Compound; Space group; System; Functional; Remark; Result; expt.
O6ReW; P4/mmm; -2.4% biaxial strain parallel to (001); DFT-PBE; -; "unit-cell parameter a 3.708 Å; unit-cell parameter c 7.631 Å; calculated density 7.375 g/cm³; mean nearest-neighbour distance 1.861 Å; distance from oxygen to the furthest atom in its first coordination sphere 1.936 Å; strain perpendicular to the (001) plane 0.380 %"; -
Al5CuRu4; P-6m2; keeping the Ag4CuAl5 lattice; DFT-PBEsol; -; "mean nearest-neighbour distance 2.678 Å; average nearest-neighbor distance at the 12-coordinate Ru site 2.782 Å"; -
CdSiPSb; R3m; -; DFT-PBEsol; -; formation enthalpy 0.24 eV atom⁻¹; -
Ag3Au2InSn2; Pm; -; DFT-PBEsol; -; formation enthalpy -0.09 eV atom⁻¹; -
AgTi3; Pm-3m; -; MACE-MPA-0 (machine-learned potential); -; bulk modulus B_0 111 GPa; -
Nb2Mo2Se5Te3; Pm; -0.8% uniaxial strain along [001]; PBE+D3(BJ); -; "distance from molybdenum to the furthest atom in its first coordination sphere 2.722 Å; strain averaged over the two transverse directions 0.124 %"; -
NiPdPt2Si4; Pm; -1% biaxial strain parallel to (010); DFT (LDA); -; "mean density of states in a window of roughly ±0.2 eV centred on E_F 0.253 states/eV per atom; energy relative to the unstrained structure 2.163 meV/atom; mean biaxial stress (tension positive) -2.645 GPa"; -
Al2BGaN4; Cm; -; DFT-PBE; -; conduction-band effective mass 0.33 mₑ; -
C2HfN2Ti5; C2; -; revTPSS; -; mean density of states in a window of roughly ±0.2 eV centred on E_F 0.751 states/eV per atom; -
PdNiSi; P-62m; -; rVV10; -; mean density of states in a window of roughly ±0.2 eV centred on E_F 0.244 states/eV per atom; -
theta-aluminium oxide; -; +1% biaxial strain parallel to (001); PET-OMAD-S (machine-learned potential); -; cell volume per atom 9.6 Å³/atom; unstrained Al2O3 (C2/m): volume = 9.37 Å³/atom (diffraction)
Ge3Si; P-4m2; +3.6% biaxial strain parallel to (001); DFT-PBE; -; cell volume per atom 24.1 Å³/atom; -
fcc copper; -; -; PET-OMat-S (machine-learned potential); -; cell volume per atom 11.8 Å³/atom; volume = 11.60 Å³/atom (diffraction)
Ag3InSe2; Pmmm; -; DFT (LDA); -; "calculated density 6.869 g/cm³; mean nearest-neighbour distance 2.617 Å; unit-cell parameter a 3.688 Å; lattice parameter b 5.261 Å; unit-cell parameter c 7.431 Å; first-shell ⟨d⟩ at the Ag site 2.620 Å"; -
Sc2SeTe2; -; ultrathin sheet; WC; -; conduction-band effective mass 0.51 mₑ; -
Be5Hf; P6/mmm; shear strain of +3% between the [1-100] and [0001] directions; DFT-PBEsol; -; "mean density of states in a window of roughly ±0.2 eV centred on E_F 0.226 states/eV per atom; energy relative to the unstrained structure 4.745 meV/atom; shear component of the stress tensor 5.346 GPa"; -
Al4B4N7P; Pmm2; -; r2SCAN+D3(BJ); -; calculated direct gap E_g,dir 1.963 eV; -
TiC; Fm-3m; on the lattice of VC; revPBE; without LO-TO splitting; highest Γ-point phonon frequency 627 cm-1; -
MoPdSi; F-43m; -; DFT-PBE; -; "mean density of states in a window of roughly ±0.2 eV centred on E_F 0.748 states/eV per atom; mean magnitude of the group velocity on the Fermi surface 1.934 10⁵ m/s; DOS spin polarization near E_F 52.20 %; elastic stiffness coefficient c11 148.1 GPa; elastic stiffness coefficient c12 159.9 GPa; elastic stiffness coefficient c44 16.05 GPa"; -
Al6As2PSb3; P3m1; +2.25% biaxial strain parallel to (0001); DFT (LDA); -; "harmonic average of the effective mass of holes over crystal directions 0.243 mₑ; energy relative to the unstrained structure 10.47 meV/atom; mean biaxial stress (tension positive) 2.904 GPa"; -
YAl4N5; R-3m; +2% biaxial strain in the (10-10) plane, other dimensions held; DFT-PBE; -; calculated bandgap energy 0.45 eV; -
O4SiSn; Cmmm; biaxially strained by +1.5% in the (010) plane, cell otherwise fixed; DFT-PBE; -; harmonic average of the effective mass of holes over crystal directions 1.428 mₑ; -
Ga2InO6Sc; P-3m1; -; LAK; -; harmonic average of the effective mass of holes over crystal directions 2.401 mₑ; -
Ga4TeSeS2; Pm; -; PET-OMat-S (machine-learned potential); -; lowest q = 0 optical phonon frequency ν_opt (minus sign if imaginary) 47.88 cm-1; -